Simulation summary

r2SCAN gives beta-cristobalite SiO2 [I-42d] a computed least direct gap of 6.55 eV. In experiments on SiO2 (P42/mnm), the optical gap is 8.75 eV (single crystal, 290 K, optical absorption threshold).
HSE06 gives HgBe3F6 [R3m] a computed least direct gap of 4.34 eV.
HSE06 predicts that AlInZn3O6 [R3m] has a computed least direct gap of 3.11 eV.
HSE06 gives Ce3La2CaBa2O12 [Amm2] a computed least direct gap of 3.96 eV.
HSE06 gives Al3Ge2Sb3 [R3m] a computed least direct gap of 0.39 eV.
r2SCAN predicts that LiSrAlSb2 [P2/m] has a computed least direct gap of 0.55 eV.
HSE06 gives SiBCP [R3m] a computed least direct gap of 3.38 eV.
HSE06 gives Li2HfP2 [P-3m1] a computed least direct gap of 1.36 eV and a computed band gap with spin-orbit coupling of 0.06 eV.
HSE06 predicts that ZnSiSb2 [I-42d] has a computed least direct gap of 1.29 eV, a density of 5.07 g/cm³ and an energy above competing phases of 49 meV/atom.
HSEsol gives KScSiS4 [C2/m] a computed least direct gap of 3.01 eV, a density of 2.37 g/cm³ and an energy above competing phases of 21 meV/atom.
HSE06 gives antifluorite Li2Te a computed least direct gap of 4.04 eV, a computed band gap with spin-orbit coupling of 2.89 eV, a density of 3.45 g/cm³ and an energy above competing phases of -241 meV/atom. When it is measured, the density is 3.39 g/cm³ (fluorite, X-ray).
HSE06 predicts that ordered Sn0.5Ge0.5O2 [P2/c] has a computed least direct gap of 3.53 eV.
HSE06 gives Nb2Ti2O9 [Pmmn] a computed least direct gap of 4.37 eV.
HSE06 gives Bi2O2Te [I4/mmm] a computed least direct gap of 1.72 eV.
HSE06 gives WY2O6 [P2_12_12_1] a computed least direct gap of 5.02 eV, a density of 6.32 g/cm³ and an energy above competing phases of -20 meV/atom. In experiments on WY2O6 (P21/m), the density is 6630 kg/m³, or 6.63 g/cm³.
r2SCAN+rVV10 gives BeCaI4 [Pnma] a computed least direct gap of 3.65 eV.
HSE06 predicts that Pb2Ba3Si3O11 [P-6] has a computed least direct gap of 4.14 eV and a computed band gap with spin-orbit coupling of 4.05 eV.
HSE06 predicts that Ir2TiZrAs2 [P-4m2] has a computed least direct gap of 1.42 eV, a density of 10.41 g/cm³ and an energy above competing phases of 12 meV/atom.
HSE06 predicts that 2H-NbLiS2 has a computed least direct gap of 1.97 eV.
HSE06 predicts that SbAs9Cl26 [P-1] has a computed least direct gap of 2.19 eV.
HSE06 gives Cs2HgGe [Cmcm] a computed least direct gap of 0.55 eV.
HSE06 gives α-KrF2 [I4/mmm] a computed least direct gap of 5.14 eV.
r2SCAN predicts that AlZnAsTe [Pmn2_1] has a computed least direct gap of 1.89 eV.
HSE06 gives ordered Sn0.5Ge0.5Te [Cc] a computed least direct gap of 0.72 eV.